Simulation summary

As measured, In2O3 (R-3c) has a formation enthalpy of -925.92 kJ/mol (α, 298 K).
Task: estimate the MACE-MPA-0 (machine-learned potential) result for rh-In2O3.
Answer: formation energy from the elements -1.72 eV per atom

Task: estimate the PBEsol result for rhombohedral Ag-Co-Sn compound Ag3Co3Sn2 [R-3m] (remark: doubtful: it includes the strain energy of another functional's geometry).
Answer: formation energy from the elements 0.20 eV per atom

Task: estimate the PBE result for monoclinic lutetium indium oxide (LuInO3) [C2/m].
Answer: formation energy from the elements -2.52 eV per atom

Q: What does LDA give for monoclinic ordered Sn0.25Ge0.75S [Pm]?
A: The formation energy from the elements is -0.40 eV per atom.

Q: What does PET-OMat-S (machine-learned potential) give for Hf2Zr2CN3 [R-3m]?
A: The formation energy from the elements is -1.62 eV per atom.

Experimentally, Li2C2 (Immm) has a formation enthalpy of -59.4 kJ/mol (give or take 0.022, at 298 K, from the heat of hydrolysis).
Task: estimate the WC result for LiC [F-43m] (remark: doubtful: it includes the strain energy of another functional's geometry).
Answer: formation energy from the elements 2.54 eV per atom

Task: estimate the SCAN result for trigonal ordered In0.5Sc0.5N [P3m1] (remark: doubtful: it includes the strain energy of another functional's geometry).
Answer: formation energy from the elements -1.01 eV per atom

Q: What does PET-MAD-S 1.6 (machine-learned potential) give for orthorhombic Cl1 Cs1 I2 Sn1 [Pmmm]?
A: The formation energy from the elements is -1.32 eV per atom.

Q: What does PBE give for rhombohedral niobium molybdenum oxide (Nb3MoO6) [R3] (remark: doubtful: it includes the strain energy of another functional's geometry)?
A: The formation energy from the elements is -2.02 eV per atom.

Task: estimate the r2SCAN result for CdZnO2 [R3m].
Answer: formation energy from the elements -1.34 eV per atom

Q: What does PBE+U give for monoclinic strontium gadolinium bismuth oxide (Sr2GdBiO6) [P21/c]?
A: The formation energy from the elements is -2.82 eV per atom.

Task: estimate the rVV10 result for CdPbSe2 [P-6m2].
Answer: formation energy from the elements -0.30 eV per atom